Computed values

T2-Al2MgC2 / DFT (PBE) / lattice parameter along the a axis: 3.394 Å / unit-cell parameter c: 5.828 Å / density: 2.921 g/cc / average nearest-neighbor distance ⟨d_NN⟩: 2.114 Å; vs experimental value: a = 3.377, c = 5.817 Å (298 K, diffraction)
NiCoFe2 (P2/m, monoclinic) / DFT (PBE) / lattice parameter along the a axis: 2.455 Å / cell parameter along the b axis: 3.987 Å / unit-cell parameter c: 4.740 Å / density: 8.330 g/cc / average nearest-neighbor distance ⟨d_NN⟩: 2.439 Å / cell angle beta (conventional cell): 99.84 degrees
LaCuSbCl (R3m) / PET-MAD-S 1.6 (machine-learned potential) / elastic stiffness constant C11: 30.50 GPa / elastic stiffness constant C12: 13.53 GPa / elastic stiffness constant C13: 23.85 GPa / elastic stiffness constant C33: 69.37 GPa / elastic stiffness constant C44: -9.97 GPa
ordered Sc0.5In0.5N (P3m1, trigonal) / GW (G0W0 from PBE) / calculated E_g (direct): 2.121 eV
NdLaO3 (P3m1, trigonal) / DFT (PBE) / volume: 16 Å3/atom
orthorhombic Ba2SiO4, at p = 4 GPa / DFT (PBEsol) / volume: 15 Å3/atom; vs experimental value: Ba2SiO4 (Pnma) at ambient pressure: volume = 15.84 Å³/atom (diffraction)
Zr3Nb2N5 (R-3m) / SevenNet-0 (machine-learned potential) / volume: 12 Å3/atom
HfSi3O8 (C2/m, monoclinic) / DFT (PBE) / m_h* (harmonic average over directions): 1.579 m_e
PtIrSi (F-43m) / MACE-MPA-0 (machine-learned potential) / elastic stiffness constant C11: 177.3 GPa / elastic stiffness constant C12: 207.3 GPa / elastic stiffness constant C44: -42.73 GPa
RuNi (R-3m, rhombohedral) / DFT (PBEsol) / density: 11.02 g/cc / average nearest-neighbor distance ⟨d_NN⟩: 2.556 Å / lattice parameter along the a axis: 2.589 Å / unit-cell parameter c: 12.44 Å / average Ru-site bond length (12 nearest neighbors): 2.572 Å
AlYO3 (Imma, orthorhombic) / DFT (PBEsol) / polycrystalline longitudinal elastic wave velocity v_l: 7.925 km/s / shear sound speed (polycrystalline): 4.392 km/s / Debye temperature from elastic wave velocities: 674.4 K; vs experimental value: AlYO3 (perovskite structure, Pnma): longitudinal speed of sound = 8.12 km/s (polycrystal), transverse speed of sound = 4.57 km/s (polycrystal)
HfSSe (P2/m, monoclinic) / vdW-DF-cx / volume: 23 Å3/atom
InAlGaN3 (P3m1, trigonal) / PET-MAD-S 1.6 (machine-learned potential) / volume: 10 Å3/atom
Ru3LaSi2 (P6/mmm, hexagonal), -3% [0001] uniaxial strain / DFT (PBE) / DOS near E_F (about ±0.2 eV): 0.801 states/eV per atom / axial stress under uniaxial loading (tensile positive): -0.849 GPa
In6N2As3Sb (P3m1, trigonal), -3% [11-20] uniaxial strain / DFT-LDA / volume: 24 Å3/atom
ordered Sn0.75Ge0.25O2 (I-42m, tetragonal), +2.4% biaxial strain in (001), no Poisson relaxation / DFT (PBEsol) / average nearest-neighbor distance ⟨d_NN⟩: 1.968 Å / shortest bond length from O to its first coordination sphere: 1.812 Å / longest O bond length in the first coordination shell: 2.236 Å